Ni4AlGeSi2 (P1) was studied in r2SCAN, where its volume per atom equals 11.6 Å³/atom.
Within r2SCAN+U, at the ground state's structure, Rb2GdScO4 (P2/m) is found to have an estimated energy separation from the Ce³⁺ 5d state to the conduction band minimum of -0.03 eV.
tetragonal GeMo₂O₆ (P4₂/mnm, No. 136) was studied in r2SCAN, where its volume per atom equals 10.5 Å³/atom.
Within r2SCAN, monoclinic ordered CoAs₀.₅P₁.₅ (P2₁, No. 4) is found to have a crystallographic density D_x of 5.85 g/cc, a ΔE vs. competing phases of 12 meV/atom and an energy of cohesion of 4.19 eV per atom.
alpha-SnS (Pnma, No. 62) was studied in HSE06, where its theoretical smallest direct gap equals 1.48 eV and its theoretical band gap in the presence of spin-orbit coupling equals 1.16 eV. When it is measured, the smallest direct gap is 1.33 eV (orthorhombic layered, single crystal, 300 K, spectroscopic ellipsometry) and the band gap is 1.05 eV (alpha-SnS, orthorhombic Pnma).
Within r2SCAN+U, triclinic Cu₂Ti₅O₁₁ (P1, No. 1) is found to have a volume per atom of 13.0 Å³/atom.
hexagonal BaRh₆SiAs₃ (P6̄m2, No. 187) was studied in r2SCAN, where its magnetic moment per atom equals 0.00 μB per atom.
Within r2SCAN+rVV10, the (102) tetragonal ZnIn₂SiP₄ surface (I4̄2m, No. 121) is found to have an E_vac − E_VBM of 5.58 eV.
monoclinic Lu₄Zr₃O₁₀SCl₂ (Pm, No. 6) was studied in r2SCAN+rVV10, where its theoretical energy gap equals 3.68 eV.
MoP2O6 (C2/c) was studied in r2SCAN+U, where its volume per atom equals 14.5 Å³/atom.
Within r2SCAN, triclinic BaPbAl₄O₂(BO₃)₄ (P1̄, No. 2) is found to have a theoretical energy gap of 4.51 eV.
monoclinic LaAcN₂ (Pc, No. 7) was studied in G0W0@r2SCAN, where its theoretical E_g^G₀W₀ equals 1.30 eV.
the (320) orthorhombic Zr₅Pt₂In₄ surface (Pbam, No. 55) was studied in r2SCAN, where its surface formation energy equals 1.59 J/m².
the (011̄1) trigonal Y₂C surface (P3̄m1, No. 164) was studied in r2SCAN, where its electron work function equals 3.00 eV. Measurements on Y2C (R-3m) find a work function of 2.9 eV (polycrystal, photoelectron spectroscopy).
monoclinic Mn₃Pd₂ (C2/m, No. 12) was studied in r2SCAN+rVV10, where its G equals 67 GPa and its Young's modulus (Y) equals 171 GPa.
Within vdW-DF3-opt2, trigonal Al₂S₃ (P31c, No. 159) is found to have a sliding energy barrier of 0.44 meV/Å^2 and an interlayer sliding barrier (at the harder gap if there are two) of 0.44 meV/Å^2.